{"compound": "GdYN2", "space_group": "P-6m2", "system": "at 5 GPa", "method": "PET-OMat-S (machine-learned potential)", "remark": "without LO-TO splitting", "highest-frequency Γ mode without LO–TO splitting [1/cm]": 432}
{"compound": "SnHfO3", "space_group": "Pm-3m", "method": "DFT-PBEsol", "remark": "without LO-TO splitting", "highest-frequency Γ mode without LO–TO splitting [1/cm]": 594}
{"compound": "In3GaSbP3", "space_group": "R3m", "system": "-1% biaxial strain in the (0001) plane", "method": "PET-OMAD-S (machine-learned potential)", "remark": "without LO-TO splitting", "highest-frequency Γ mode without LO–TO splitting [1/cm]": 309}
{"compound": "Ga2Al3As4Bi", "space_group": "R3m", "method": "SevenNet-0 (machine-learned potential)", "remark": "without LO-TO splitting", "highest-frequency Γ mode without LO–TO splitting [1/cm]": 303}
{"compound": "rock-salt scandium nitride", "space_group": "Fm-3m", "method": "DFT-PBE", "remark": "without LO-TO splitting", "highest-frequency Γ mode without LO–TO splitting [1/cm]": 283, "expt.": "ScN (Fm-3m): highest zone-centre phonon 340.7 cm⁻¹ (film, spectroscopic ellipsometry)"}
{"compound": "3C-silicon carbide", "space_group": "F-43m", "system": "+3% shear strain between [001] and [110]", "method": "DFT-PBE", "remark": "without LO-TO splitting", "highest-frequency Γ mode without LO–TO splitting [1/cm]": 793, "expt.": "unstrained SiC (3C (zinc blende), F-43m): highest zone-centre phonon 797.5 cm⁻¹ (292 K, FTIR reflectance)"}
{"compound": "BeZnSe2", "space_group": "I-42d", "method": "DFT-PBE", "remark": "without LO-TO splitting", "highest-frequency Γ mode without LO–TO splitting [1/cm]": 501}
{"compound": "dolomite-type MgCdC2O6", "space_group": "R-3", "method": "DFT-PBE", "remark": "without LO-TO splitting", "highest-frequency Γ mode without LO–TO splitting [1/cm]": 1387}
{"compound": "PbCaNb2O6", "space_group": "P4/mmm", "method": "SevenNet-l3i5 (machine-learned potential)", "remark": "without LO-TO splitting", "highest-frequency Γ mode without LO–TO splitting [1/cm]": 670}
{"compound": "PdCuAl2", "space_group": "P-3m1", "method": "DFT-PBE", "remark": "without LO-TO splitting", "highest-frequency Γ mode without LO–TO splitting [1/cm]": 263}
{"compound": "LaAl2NbO7", "space_group": "Cmcm", "method": "MACE-MPA-0 (machine-learned potential)", "remark": "without LO-TO splitting", "highest-frequency Γ mode without LO–TO splitting [1/cm]": 845}
{"compound": "Au2In", "space_group": "P63/mmc", "method": "PW91", "remark": "without LO-TO splitting", "highest-frequency Γ mode without LO–TO splitting [1/cm]": 149}
{"compound": "Sc3GaN4", "space_group": "P4/mmm", "system": "on the lattice of Sc3InN4", "method": "DFT-PBEsol", "remark": "without LO-TO splitting", "highest-frequency Γ mode without LO–TO splitting [1/cm]": 609}
{"compound": "1T-hafnium diselenide", "space_group": "P-3m1", "system": "-0.5% biaxial strain in the (0001) plane", "method": "PBE+D3(BJ)", "remark": "without LO-TO splitting", "highest-frequency Γ mode without LO–TO splitting [1/cm]": 221}
{"compound": "Ba2PbZr3O9", "space_group": "P4/mmm", "method": "SevenNet-0 (machine-learned potential)", "remark": "without LO-TO splitting", "highest-frequency Γ mode without LO–TO splitting [1/cm]": 736}
{"compound": "TiNbRu2", "space_group": "Fm-3m", "method": "SevenNet-0 (machine-learned potential)", "remark": "without LO-TO splitting", "highest-frequency Γ mode without LO–TO splitting [1/cm]": 166}